Simulation summary

When Y13Tm3O24 (space group P1) is calculated with GW (G₀W₀@r2SCAN) (remark: 4f levels left out), the calculated band-gap energy is 6.20 eV.
When ZrInTbS5 (space group Pnma) is calculated with r2SCAN+rVV10 (remark: 4f levels left out), the calculated band-gap energy is 0.91 eV.
We ran HSE06 on FeAgS2 (space group Pna21) and found that its calculated band-gap energy is 1.84 eV. Experimentally, FeAgS2 (I-42d) has a band gap of 0.88 eV (nanostructure, optical measurements on nanowire ensembles).
We ran HSE06 on MnTe (space group F-43m) and found that its calculated band-gap energy is 2.83 eV. As measured, MnTe (zincblende, F-43m) has a band gap of 3.2 eV (film, s-p bandgap, MBE epilayer, optical reflectance).
When Eu2Si (space group Pnma) is calculated with r2SCAN, the calculated band-gap energy is 0.00 eV.
When TaIrRuSe6 (space group C2/m) is calculated with r2SCAN+rVV10, the calculated band-gap energy is 0.26 eV.
We ran r2SCAN+rVV10 on HgAg2SiTeS3 (space group Cm) and found that its calculated band-gap energy is 0.53 eV.
When Mn2CaAs2 (space group P-3m1) is calculated with HSE06, the calculated band-gap energy is 0.99 eV.
We ran HSE06 on AlS3C3N3 (space group P-31m) and found that its calculated band-gap energy is 1.96 eV.
We ran HSE06 on Sn3Hf4Ni5Ac4Sb2F10 (space group P3m1) and found that its calculated band-gap energy is 0.00 eV.
We ran r2SCAN+rVV10 on AgGaSn (space group F-43m) (no spin) and found that its calculated band-gap energy is 0.00 eV.
When MoFeBiYO7 (space group Cc) is calculated with HSE06, the calculated band-gap energy is 0.91 eV.